Within BLYP, jeppeite (K2Ti6O13) (C2/m) is found to have a length of lattice vector a of 15.981 angstrom, a unit-cell parameter b of 3.826 angstrom, a lattice constant c of 9.348 angstrom and a lattice parameter β of 100.56 degrees.

molybdenum tribromide (MoBr3) (Pmmn, no. 59) was studied in B3LYP (remark: it relaxed far from the starting structure), where its theoretical bandgap energy equals 3.25 eV.

Within HSE06+D3, iron trigallide (FeGa3) (P42/mnm, no. 136) is found to have a theoretical bandgap energy of 0.84 eV.

Within LAK, cadmium germanium phosphide chalcopyrite is found to have an enthalpy of formation of -0.22 eV per atom. When it is measured, the formation enthalpy is -97.2 kJ/mol, or -0.252 eV/atom.

Within HSE06 with spin-orbit coupling, the lithium copper titanium sulfide LiCu3TiS4 (P-43m, no. 215) (on the r2SCAN structure) is found to have a theoretical bandgap energy of 2.55 eV. When it is measured, the band gap is 2.23 eV (powder, diffuse reflectance).

Within B3LYP, ceria (CeO2) (Fm-3m) is found to have a bulk elastic modulus of 191 GPa. In experiments on CeO2 (Fm-3m), the bulk modulus is 220 GPa (powder, high-pressure synchrotron X-ray diffraction).

Within LDA, the strontium indium niobium oxide Sr2InNbO6 (P21/c, no. 14) is found to have an atomic volume of 12.9 A^3/atom. Experimentally, it has a volume of 13.36 Å³/atom (diffraction).

Within r2SCAN+D4, NbF5 (C2/m) is found to have an atomic volume of 13.9 A^3/atom. Experimentally, it has a volume of 14.72 Å³/atom (diffraction).

Within r2SCAN0, orthorhombic zinc monoantimonide (on the r2SCAN structure) is found to have a theoretical bandgap energy of 1.33 eV. Experimentally, it has a band gap of 0.56 eV.

Within r²SCAN, D022 TaPd3 (I4/mmm) is found to have a length of lattice vector a of 3.896 angstrom and a lattice constant c of 8.002 angstrom. Measurements on it find a = 3.89 Å (TiAl3 type (DO22)).

δ-MoN (P63mc) was studied in OFR2, where its modulus of elasticity in shear (isotropic) equals 213 GPa, its isotropic Young's modulus equals 531 GPa, its isotropic Poisson's ratio equals 0.246, its C11 equals 537 GPa, its C12 equals 192 GPa and its C13 equals 245 GPa. As measured, MoN (P63mc) has a shear modulus of 190 GPa (ultrasonic sound velocities).

iron disilicide (FeSi2) (Cmce, no. 64) was studied in optB88-vdW, where its longitudinal sound speed equals 8.25 km/s, its shear-wave speed equals 4.97 km/s and its θ_Debye equals 703 K. Experimentally, it has a Debye temperature of 640 K (β).

the yttrium nickel silicide YNiSi3 (Cmmm, no. 65) was studied in PBE, where its longitudinal sound speed equals 7.08 km/s, its shear-wave speed equals 4.27 km/s and its θ_Debye equals 552 K. Experimentally, it has a Debye temperature of 466 K (orthorhombic Cmmm, single crystal, calorimetric, thermal relaxation calorimetry).

Within BEEF-vdW, tetragonal magnesium fluoride is found to have an enthalpy of formation of -3.68 eV per atom. Experimentally, it has a formation enthalpy of -1120 kJ/mol (298 K).

alpha-dibismuth trimolybdenum dodecaoxide was studied in HSE06, corrected for spin-orbit coupling, where its theoretical bandgap energy equals 3.74 eV. Experimentally, it has a band gap of 2.88 eV.

rock-salt SrS (Fm-3m) was studied in LDA (remark: without LO-TO splitting), where its maximum zone-center phonon frequency (no LO-TO splitting) equals 193 cm⁻¹. In experiments on it, the zone-centre TO phonon is 194 cm⁻¹ (NaCl type).

Within HSEsol, akermanite dicalcium magnesium disilicate is found to have a bulk elastic modulus of 98 GPa. Experimentally, it has a bulk modulus of 93.5 GPa (powder, synchrotron X-ray diffraction).

mullite-type Bi2Fe4O9 was studied in HSE06, where its atomic volume equals 13.7 A^3/atom. Experiment gives it a volume of 13.34 Å³/atom (diffraction).

Within RPBE, the cesium mercury iodide Cs2Hg3I8 (Cm, no. 8) (remark: it relaxed far from the starting structure) is found to have a length of lattice vector a of 8.076 angstrom, a unit-cell parameter b of 23.973 angstrom, a lattice constant c of 9.045 angstrom and a lattice parameter β of 110.69 degrees.

Within r2SCAN+D3, Cu3SbSe4 (I-42m) is found to have an enthalpy of formation of -0.20 eV per atom. In experiments on Cu3SbSe4 (I-42m), the formation enthalpy is -178.6 kJ/mol (298 K, EMF).

lithium fluoride (LiF) was studied in PBE, where its modulus of elasticity in shear (isotropic) equals 46.2 GPa, its isotropic Young's modulus equals 113 GPa, its isotropic Poisson's ratio equals 0.221, its C11 equals 108 GPa, its C12 equals 46.5 GPa and its C13 equals 46.5 GPa. Experiment gives it a shear modulus of 45.8 GPa (300 K, sqrt(C44(C11-C12)/2) from single-crystal constants), a Young's modulus of 91 GPa, a Poisson's ratio of 0.225, a C11 of 111.2 GPa (single crystal, 300 K) and a C12 of 47.67 GPa (NaCl type, single crystal, 298 K, adiabatic).

Within r2SCAN0, γ-germanium nitride (on the r2SCAN structure) is found to have a theoretical min. direct gap of 4.52 eV.

Within PBEsol, intermetallic Ce7Ni3 (P63mc, no. 186) (remark: it relaxed far from the starting structure) is found to have an enthalpy of formation of -0.11 eV per atom.

rhombohedral perovskite cesium germanium chloride (on the r2SCAN+rVV10 structure) was studied in G₀W₀@r2SCAN, plus r2SCAN's shift by spin-orbit coupling, where its theoretical bandgap energy equals 3.30 eV.